DFT results

| formula | symmetry | theory | average volume per atom [Å³ per atom] | experimental value |
|---|---|---|---|---|
| orthorhombic CdCu₂SiTeS₃ | Pmn2₁ | r²SCAN | 21 | - |
| RuAgSn4 | I4/mcm | r2SCAN+rVV10 | 21 | - |
| Na2HfTe3 | C2/m | r²SCAN | 30 | - |
| trigonal VMg₂O₃ | P-3m1 | r2SCAN+U | 10 | - |
| rhombohedral Sr₂OCN₂ | R-3m | rev-vdW-DF2 | 17 | - |
| rhombohedral Bi₂Se₃ | - | r2SCAN+rVV10 | 29 | volume 28.38 Å³/atom (diffraction) |
| monoclinic LiK₂BO₃ | C2 | r²SCAN | 13 | volume 13.66 Å³/atom (diffraction) |
| La4Pt3Te | P63/mmc | r2SCAN+rVV10 | 29 | - |
| Hf4ZrC5 | I4/m | r²SCAN | 13 | - |
| orthorhombic TaZn₂N₃ | Cmc2₁ | HSE | 13 | - |
| PdAg | Pm-3m | r²SCAN | 16 | - |
| tetragonal Rh₂TcTi₃ | P4/mmm | r²SCAN | 15 | - |
| Nb3AlC2 | P63/mmc | r²SCAN | 13 | - |
| RbAu3Sn4 | P4/mmm | r²SCAN | 26 | - |
| tetragonal SnZnMg₃₀O₃₂ | P4/mmm | r2SCAN+U | 10 | - |
| rhombohedral Mg₂SrLi₂ | R-3m | r²SCAN | 27 | - |